crystal, space group, case, expt., theory, result
LaPt4Ni, P-31m, -, -, SOGGA11, density of states N(E) averaged over approximately EF ± 0.4 eV 0.785 states/eV per atom
orthorhombic SiSe2, "Ibam, no. 72", -, "a = 6.003 Å (quoted from Pearson's Handbook, on the paper's own axes)", r2SCAN+D3(BJ), unit cell dimension a 5.939 angstrom; length of lattice vector b 9.699 angstrom; lattice parameter c 5.840 angstrom
GdCu2In, "Fm-3m, no. 225", "(110) face, 9.3 Å thick", -, HSE06, density of states N(E) averaged over approximately EF ± 0.2 eV 0.453 states/eV per atom; spin polarisation in the vicinity of the Fermi level -7.30 %; max. atomic spin moment ms 7.169 μ_B
BaCoS2O8, "R-3, no. 148", -, -, HLE16, max. atomic spin moment ms 2.670 μ_B